How well do first-principles methods describe Sr4Fe6O13 (Iba2)?

Volume. Experiment gives 12.73 Å³/atom (diffraction). Calculations give 12.67 Å³/atom with r2SCAN+U and 12.65 Å³/atom with HSE06.